DFT results

Calculations on In4AlP5 in Imm2 with MS-PBEl yield a heat of formation of -0.3 eV per atom.
Calculations on AgMg2GaSe4 in I-42m with WC yield an average electron effective mass of 0.13 m_0.
With HSE06 hybrid DFT, we obtain for HfIn2Zn in I-4m2 (remark: without LO-TO splitting) a highest phonon wavenumber at q = 0 (without LO–TO splitting) of 173 cm-1.
Calculations on CdO in Pm-3m with RPA@r²SCAN yield a heat of formation of -0.8 eV per atom. Measurements on CdO (monteponite, Fm-3m) find a formation enthalpy of -258.2 kJ/mol, or -1.338 eV/atom.
With DFT (PBEsol), we obtain for Pt3Ge in Pm-3m (at the lattice parameters of Ni3Ge) an electronic density of states near the Fermi level (within about 0.2 eV) of 0.275 states/eV per atom and a Fermi-surface average of vF of 4.889 10⁵ m/s.
Calculations on 27R-carborundum with HSE06 hybrid DFT yield a calculated VBM–CBM gap of 2.9 eV. Experiment gives SiC (6H, P63mc) a band gap of 3.02 eV (indirect).
With GFN1-xTB (tight binding), we obtain for anatase (titanium(IV) oxide) (+3% shear deformation between [100] and [001]) a ΔE vs. the undeformed cell of 1.161 meV/atom and a shear stress τ of 1.298 GPa.
Calculations on MgGeS2 in R-3m with DFT (PBEsol) (remark: doubtful) yield a direction-averaged optical dielectric constant of 10.64, a lattice thermal conductivity at 300 K, averaged over x, y and z of 2.422 W m⁻¹ K⁻¹, a κ_lat ⊥ c at 300 K of 2.417 W m⁻¹ K⁻¹, a lattice thermal conductivity κL along c at 300 K of 2.430 W m⁻¹ K⁻¹, a κl,avg (300 K, no isotope scattering) of 2.436 W m⁻¹ K⁻¹ and a directionally averaged long-wavelength refractive index of 3.262.
With AM05, we obtain for Pb3SnO6 in R-3 a calculated min. direct gap of 1.020 eV.
Calculations on Ta2NbCN2 in Pm with MS-PBEl yield an electronic density of states near the Fermi level (within about 0.2 eV) of 0.219 states/eV per atom.
Calculations on TlYTe2 in R3m with DFT (PBEsol) yield a B0 of 35 GPa.
Calculations on Cu2Ag5 in C2/m with PET-OMat-S (machine-learned potential) yield a B0 of 97 GPa.
With PET-MAD-S 1.6 (machine-learned potential), we obtain for Ca4Cd2SbAsBi2 in Cm (remark: without LO-TO splitting) a highest phonon wavenumber at q = 0 (without LO–TO splitting) of 237 cm-1.
Calculations on SrCaZr2O6 in Pmc21 with r2SCAN meta-GGA yield an average volume per atom of 13 Å3/atom.
Calculations on TiTa2VC3 in R3m with HSE06 hybrid DFT yield a calculated VBM–CBM gap of 0.0 eV.
Calculations on rhombohedral barium bismuth oxide (+0.75% isotropic strain within the (11-20) plane) with r²SCAN+rVV10 yield an average volume per atom of 16 Å3/atom. In the lab, unstrained BaBiO3 (R-3) shows a volume of 16.58 Å³/atom (diffraction).
With evGW0@r²SCAN, we obtain for NaCd2AlSe4 in I-4 (under 2 GPa) a calculated VBM–CBM gap of 3.0 eV.
Calculations on Mg3ZnO4 in P4/mmm with rMS-RPBEl yield a heat of formation of -2.2 eV per atom.
Calculations on AgCu2PSe4 in I-42m with r²SCAN+D4+SOC yield a directionally averaged hole effective mass (harmonic mean) of 0.191 m_0.
Calculations on beryllium telluride in F-43m (+0.75% shear deformation between [110] and [001]) with r2SCAN meta-GGA yield a ΔE vs. the undeformed cell of 0.207 meV/atom and a shear stress τ of 0.390 GPa.
Calculations on titanium in P6/mmm with r2SCAN meta-GGA yield an electronic density of states near the Fermi level (within about 0.2 eV) of 0.839 states/eV per atom and a Fermi-surface average of vF of 2.239 10⁵ m/s.
With vdW-DF3-opt2, we obtain for Mg2YZn4 in I4/mmm a calculated VBM–CBM gap of 0.0 eV.
With DFT (PBEsol), we obtain for CuPN2 in I-42d (+2.25% uniaxial strain along [110]) a ΔE vs. the undeformed cell of 3.808 meV/atom and a uniaxial normal stress (compression negative) of 5.761 GPa.
With DFT (PBEsol), we obtain for Pd7Au in Fm-3m (remark: without LO-TO splitting) a highest phonon wavenumber at q = 0 (without LO–TO splitting) of 226 cm-1.
Calculations on Mg3HgTe4 in Pm with r2SCAN meta-GGA yield a heat of formation of -0.8 eV per atom.
With WC, we obtain for Heusler MnFe2Si (+0.8% isotropic strain within the (110) plane) a calculated VBM–CBM gap of 0.0 eV.
With DFT (PBEsol), we obtain for Mo2RuNi in Pmm2 an electronic density of states near the Fermi level (within about 0.2 eV) of 1.007 states/eV per atom, a Fermi-surface average of vF of 3.493 10⁵ m/s, a G_Hill of 107.9 GPa, an E_Hill of 287.2 GPa, an unscreened plasma energy averaged over polarisation directions of 5.576 eV and a ρ × λ (directional average) of 6.826 10⁻¹⁶ Ω m².
Calculations on iron(III) arsenate in I41md with HISS (remark: doubtful: the run may have ended in a false, metastable or unconverged electronic or spin state) yield an average volume per atom of 9 Å3/atom. In the lab, FeAsO4 (P21/c) shows a volume of 12.36 Å³/atom (diffraction).
With AM05, we obtain for LaYAgZn in F-43m an average volume per atom of 24 Å3/atom.
With optB88-vdW, we obtain for Ca4ZnCd3Si4 in Imm2 (remark: doubtful: it includes the strain energy of another functional's geometry) a heat of formation of -0.4 eV per atom.
Calculations on MgZnSeTe in R3m (+1.6% biaxial strain in (0001), no Poisson relaxation) with r2SCAN meta-GGA yield a calculated min. direct gap of 2.073 eV.
With r2SCAN meta-GGA, we obtain for Al2BP3 in I-4m2 (+2.25% shear deformation between [001] and [110]) an average nearest-neighbor distance ⟨dNN⟩ of 2.199 angstrom, a shortest Al–X distance (X in the first shell) of 2.308 angstrom and a d_max from Al to its first coordination shell of 2.337 angstrom.